DFT results

Crystal & Symmetry & System & Theory & Computed band gap [eV] & lab value \\
\hline
MnP-type PtGe & Pnma & -1.5% biaxial strain in the (100) plane & r²SCAN+SOC & 0.00 & unstrained PtGe (Pnma): band gap = 0 eV (a metal, no gap) \\
TaIrPtNi & Pmmm & - & rMS-RPBEl & 0.00 & - \\
rock-salt ZnS & Fm$\bar{3}$m & - & LDA (VWN) & 0.00 & ZnS (phase not stated): band gap = 3.6 eV (300 K) \\
HgP2 & Pna21 & -0.75% uniaxial strain along [001] & MN15-L & 1.56 & - \\